We ran HSE06 on half-Heusler LiCdSb and found that its theoretical band-gap energy is 0.69 eV. When EuSeO3 (space group P-1) is calculated with HSE06, the theoretical band-gap energy is 2.57 eV. We ran HSE06 on K2HfS3 (space group P6_3/mcm) and found that its theoretical band-gap energy is 2.02 eV. We ran HSE06 on Zr3Ni4Sb2As2 (space group I-42m) and found that its theoretical band-gap energy is 0.77 eV. We ran PBE on BaHf(BO3)2 (space group R-3m) and found that its theoretical band-gap energy is 4.31 eV. When K2TcCl6 (potassium hexachlorotechnetate) (space group Fm-3m) is calculated with r2SCAN+rVV10, the theoretical band-gap energy is 1.85 eV. When Ca6Ti6GeF40 (space group C2/m) is calculated with HSE06, the theoretical band-gap energy is 6.64 eV. When BeAl2O4 (Pnma) is measured, the band gap is 9.0 eV (single crystal, 300 K, estimate from VUV reflection and luminescence excitation spectra). When chrysoberyl (beryllium aluminum oxide) is calculated with HSE06, the theoretical band-gap energy is 8.38 eV.